NiSe (space group P63/mmc), on the lattice of NiS by PBEsol → resistivity times mean free path, ρλ (mean over directions) 8.479 10⁻¹⁶ Ω m², resistivity times mean free path, ρλ (in the basal plane) 11.97 10⁻¹⁶ Ω m², resistivity times mean free path, ρλ (along c) 5.356 10⁻¹⁶ Ω m²
Ru$_2$Co (space group P6$_3$/mmc, No. 194) by PBEsol → resistivity times mean free path, ρλ (mean over directions) 5.313 10⁻¹⁶ Ω m², resistivity times mean free path, ρλ (in the basal plane) 5.304 10⁻¹⁶ Ω m², resistivity times mean free path, ρλ (along c) 5.331 10⁻¹⁶ Ω m²
B2 RhAl (space group Pm-3m) by PBEsol → resistivity times mean free path, ρλ (mean over directions) 17.09 10⁻¹⁶ Ω m²
ZrWC$_2$ (space group P$\bar{6}$m2, No. 187) by PBE → resistivity times mean free path, ρλ (mean over directions) 25.77 10⁻¹⁶ Ω m², resistivity times mean free path, ρλ (in the basal plane) 37.73 10⁻¹⁶ Ω m², resistivity times mean free path, ρλ (along c) 15.77 10⁻¹⁶ Ω m², Poisson's ratio (Hill average) 0.280, longitudinal speed of sound in a polycrystal 6.726 km/s, transverse speed of sound in a polycrystal 3.720 km/s
Co$_2$NiAl (space group P$\bar{6}$m2, No. 187) by PBE → resistivity times mean free path, ρλ (mean over directions) 9.796 10⁻¹⁶ Ω m², resistivity times mean free path, ρλ (in the basal plane) 8.445 10⁻¹⁶ Ω m², resistivity times mean free path, ρλ (along c) 14.41 10⁻¹⁶ Ω m²
α-titanium by PBEsol → resistivity times mean free path, ρλ (mean over directions) 11.34 10⁻¹⁶ Ω m², resistivity times mean free path, ρλ (in the basal plane) 12.35 10⁻¹⁶ Ω m², resistivity times mean free path, ρλ (along c) 9.750 10⁻¹⁶ Ω m², Poisson's ratio (Hill average) 0.334, longitudinal speed of sound in a polycrystal 6.116 km/s, transverse speed of sound in a polycrystal 3.056 km/s; vs experiment: Poisson's ratio = 0.34 (hcp), longitudinal speed of sound = 6070 m/s (298 K), transverse speed of sound = 3.125 km/s (polycrystal, 295 K)
Co$_2$Al$_3$ (space group R$\bar{3}$m, No. 166) by PBEsol → resistivity times mean free path, ρλ (mean over directions) 8.238 10⁻¹⁶ Ω m², resistivity times mean free path, ρλ (in the basal plane) 9.212 10⁻¹⁶ Ω m², resistivity times mean free path, ρλ (along c) 6.800 10⁻¹⁶ Ω m²